Cu2TiO3 in Cm by HSE06 → ΔEf -1.82 eV/atom
TiVRe2 in Fm-3m by r²SCAN → ρ_calc 13.66 g/cm^3, E_coh per atom 6.56 eV/atom, total DOS at the Fermi energy 0.50 per eV per atom
orthorhombic bismuth monoselenide in Pnnm by a Pourbaix diagram (r2SCAN+rVV10, with tabulated energies of ions and oxides) → peak proportion of atoms other than oxygen and hydrogen passing into solution or the gas phase in the −0.7 to 0.7 V window at pH 7 50 %, V(O-containing solid products)/V(parent) at maximum ΔG_pbx over −0.7 to 0.7 V, pH 7 0.0, maximum Pourbaix decomposition energy at pH 7 from −0.7 to 0.7 V 0.78 eV/atom
rhombohedral HfZrO2S2 in R3m by r2SCAN+rVV10 → ΔEf -2.78 eV/atom
cubic LiBaAlF6 in F-43m by r2SCAN0 → computed minimum vertical gap between the valence and conduction bands 11.58 eV, ρ_calc 4.06 g/cm^3, energy relative to the most stable decomposition products 40 meV/atom
hexagonal PtNbSe2 in P63/mmc by r²SCAN → net magnetic moment μ 0.00 Bohr magnetons per atom
tetragonal TiFeCoSi in P4/nmm, double counting: fixed, kelvin: 600 by PBEsol+DMFT at 600 K with a fixed double counting → proportion of states on the magnetic ions at the poorer edge of the DMFT band gap, defined as 0 if the gap is absent or set by a broad band 0.0 %
Ga2TeS2 in I41md by r2SCAN+rVV10 → ΔEf -0.69 eV/atom
defect chalcopyrite mercury gallium selenide by DD-r2SCANH with spin-orbit coupling → minimum direct energy gap less the fundamental gap with the dielectric-dependent hybrid DD-r²SCANH 0.00 eV
monoclinic NaAl(PO4)F in C2/c by r²SCAN → net magnetic moment μ 0.00 Bohr magnetons per atom
orthorhombic MgPdSn in Pnma by PBE → ρ_calc 6.86 g/cm^3, energy relative to the most stable decomposition products -32 meV/atom, E_coh per atom 3.32 eV/atom, total DOS at the Fermi energy 0.25 per eV per atom
cubic TiMnIrPt in F-43m by r2SCAN+rVV10 → computed energy gap 0.00 eV
orthorhombic BaCdZn in Imm2 by r²SCAN → net magnetic moment μ 0.00 Bohr magnetons per atom
Lu2O3 in R-3c, no spin by PBE → computed energy gap 4.05 eV [measured: Lu2O3 (Ia-3): band gap = 5.5 eV (optical edge)]
orthorhombic AgAuSe in Pbcm by r2SCAN+rVV10 → ΔEf -0.03 eV/atom
La2VTe4 in Pbam by PBE → ρ_calc 6.14 g/cm^3, energy relative to the most stable decomposition products 106 meV/atom, E_coh per atom 4.49 eV/atom, total DOS at the Fermi energy 0.20 per eV per atom